With GGA-PBEsol, we obtain for a (001)-oriented tetragonal ZnS surface (P4₂/mnm) (11.4 Å film) an electron affinity of 3.62 eV. Experiment gives ZnS (phase not stated) an electron affinity of 4 eV. With r²SCAN, we obtain for a (112̄0)-oriented trigonal LaY₃O₆ surface (P3m1) (7.4 Å film) an electron affinity of 1.12 eV. Calculations on a (100)-oriented orthorhombic ZrO₂ surface (Pca2₁) (10.6 Å film) with GGA-PBE (remark: doubtful: the cells may differ in a second way, such as a distortion that only some of them made, so their differences needn't come from the stated change) yield an electron affinity of 3.31 eV. In experiments on ZrO2 (phase not stated), the electron affinity is 2.07 eV. Calculations on a (001)-oriented alpha-PbO2-type SnO₂ surface (7.9 Å film) with DFT-LDA yield an electron affinity of 6.89 eV. Experimentally, SnO2 (P42/mnm) has an electron affinity of 4.8 eV. With TPSS, we obtain for a (100)-oriented tetragonal In₂Te₅ surface (I4/m) (12.0 Å film) an electron affinity of 4.32 eV. Calculations on a sheet of 2H epsilon-GaSe (4 layers) with HSE06@PBE yield an electron affinity of 3.77 eV. Experiment gives GaSe (phase not stated) an electron affinity of 3.35 eV. Calculations on a sheet of α-GeSe (Pnma) (1 layer) with r2SCAN+rVV10 yield an electron affinity of 3.34 eV. Experimentally, GeSe (Pnma) has an electron affinity of 4.27 eV (ionisation energy less the band gap). With r²SCAN, we obtain for a (001)-oriented anatase HfO₂ surface (13.1 Å film) an electron affinity of 2.03 eV. Experiment gives HfO2 (phase not stated) an electron affinity of 2.7 eV. Calculations on the (10-10) surface of wurtzite CdS (P63mc) (10.7 Å film) with r²SCAN yield an electron affinity of 4.32 eV. Experimentally, CdS (P63mc) has an electron affinity of 4.5 eV. With r2SCAN+rVV10, we obtain for a sheet of hexagonal MoSeTe (P6₃mc) (2 layers) (remark: doubtful) an electron affinity of 4.96 eV. With LAK, we obtain for a (001)-oriented monoclinic Hf₂N₂O surface (C2/c) (4.8 Å film) an electron affinity of 2.23 eV. With PBE+D3(BJ), we obtain for a sheet of SnPtS4 (P2/m) (2 layers) an electron affinity of 4.88 eV.